DFT results

| Compound | Symmetry | System | Functional | Remark | Result | observed |
|---|---|---|---|---|---|---|
| CSi3 | Pmn21 | - | GFN1-xTB (tight binding) | - | volume 16 Å³ per atom | - |
| cubic LaAlO3 | Pm-3m | -0.75% (001) biaxial strain | PBEsol | - | density 6.686 g/cm³; mean distance to the nearest neighbour 2.031 Å; shortest distance from O to its first shell of neighbours 1.871 Å; longest distance from O to its first shell of neighbours 1.896 Å; strain normal to the (001) plane 0.560 % | unstrained LaAlO3 (rhombohedral perovskite, R-3c): density 6.51 g/cm³ |
| MnFe3Pt2Co2 intermetallic | Pmmm | - | PBEsol | - | formation energy 0.0 eV per atom | - |
| rubidium sodium tantalum oxide RbNaTa2O6 | P4/mmm | - | LAK | - | calculated smallest direct gap 2.936 eV | - |
| tin oxide SnO | - | 2D form | PBEsol | - | ionization potential 5.5 eV | - |
| Mn2Fe3Co3 intermetallic | Pmm2 | - | MACE-MPA-0 (machine-learned potential) | - | bulk modulus 135 GPa | - |
| lithium indium tin oxide LiInSnO4 | Pmc21 | - | HSEsol | - | calculated smallest direct gap 3.632 eV | - |
| trigonal LiNbO3 | - | - | AM05 | - | energy relative to the R-3c structure -27.70 meV/atom | - |
| WC-type NbN | - | +2% uniaxial strain parallel to [1-100] | PET-MAD-S 1.6 (machine-learned potential) | - | lowest optical phonon at the zone centre (negative if imaginary) 493.4 cm⁻¹ | - |
| rubidium carbide RbC8 | P6/mmm | - | PBEsol | without LO-TO splitting | highest zone-center phonon frequency 1363 cm⁻¹ | RbC8 (Fddd): highest zone-centre phonon 1490 cm⁻¹ (4 K, Raman) |
| GeSnO3 | Amm2 | - | RPBE | - | mean electron effective mass 0.36 electron masses | - |
| willemite-II Si3N4 | - | - | SCAN | - | calculated smallest direct gap 4.866 eV | Si3N4 (γ, spinel, Fd-3m): band gap 5.05 eV |
| TiNbSi2 | Pmmm | +1.5% uniaxial strain along [010] | PBE | - | density of states within about 0.2 eV of the Fermi level 0.587 states/eV per atom; mean Fermi velocity 4.599 10⁵ m/s; energy relative to the unstrained cell 1.570 meV/atom; uniaxial stress, positive in tension 2.081 GPa | - |
| MgGaCH | P4/mmm | - | SevenNet-l3i5 (machine-learned potential) | - | lowest optical phonon at the zone centre (negative if imaginary) -624.4 cm⁻¹ | - |
| MoSeS | P-3m1 | +3.6% (0001) biaxial strain | PBE+D3(BJ) | - | volume 20 Å³ per atom | - |
| TaNb2P3 | Cm | - | r2SCAN | - | volume 16 Å³ per atom | - |
| ordered Sn0.5Si0.5Sb | P4/mmm | - | PBE | doubtful | mean Fermi velocity 10.13 10⁵ m/s | - |
| In2AlP3 | I-4m2 | - | PW91 | - | mean electron effective mass 0.10 electron masses | - |
| tantalum niobium oxide TaNbO5 | Pmn21 | - | PBEsol+U | - | volume 14 Å³ per atom | - |
| rock-salt SiC | - | - | LDA | - | formation energy 0.5 eV per atom | SiC (phase not stated): formation enthalpy -65.3 kJ/mol (298 K) |
| GaInBN3 | P3m1 | - | PET-OMAD-S (machine-learned potential) | - | formation energy -0.2 eV per atom | - |
| PbNbCSn | P3m1 | pressure: 1 GPa | PBE | doubtful | volume 21 Å³ per atom | - |
| ordered Sc0.5Al0.5N | Cm | - | HSE06 | - | calculated band gap 4.2 eV | - |
| Sr2NI | R-3m | - | optB88-vdW | - | volume 27 Å³ per atom | volume 26.83 Å³/atom (diffraction) |